Within SevenNet-0 (machine-learned potential), cubic germanium telluride is found to have a volume per atom of 27.1 Å³/atom. In the lab, GeTe (Fm-3m) shows a volume of 27.16 Å³/atom (diffraction).
Ba3SeTe2 (No. 187) was studied in r2SCAN meta-GGA, where its calculated bandgap energy equals 2.11 eV.
Within GGA-PBE, NaLiNb2Se6 (sodium lithium niobium selenide) (No. 146) is found to have a lowest zone-center optical phonon frequency (negative if imaginary) of 39.18 cm-1.
Zn2BiVO6 (zinc bismuth vanadium oxide) (No. 2) was studied in PBE+U, where its highest spin moment of any atom equals 0.000 μB.
post-perovskite calcium ruthenium trioxide was studied in r2SCAN meta-GGA (remark: doubtful: it includes the strain energy of another functional's geometry), where its ΔHf equals -2.01 eV per atom.
Within GGA-PBE, Mn3Cu3SbP2 (No. 174) (remark: not the ground state) is found to have a ΔHf of -0.04 eV per atom.
CdZnTe2 (P3m1) was studied in r2SCAN meta-GGA, where its lowest zone-center optical phonon frequency (negative if imaginary) equals 35.15 cm-1.
Within GGA-PBE, a 2D sheet of germanium monosulfide (both in-plane lattice constants changed by +3%) is found to have an ionization energy of 5.18 eV.